How well do first-principles methods describe C4H21NO6 (P21/m)?

Volume
- calculated, optB88-vdW: 7.628 Å³/atom
- calculated, r2SCAN+D4: 7.658 Å³/atom
- calculated, r2SCAN+rVV10: 7.53 Å³/atom
- calculated, CHGNet 0.3.0+D3(BJ) (machine-learned potential): 7.755 Å³/atom
- measured: 8.27 Å³/atom (100 K, diffraction)
- measured: 8.33 Å³/atom (150 K, diffraction)
- measured: 8.44 Å³/atom (190 K, diffraction)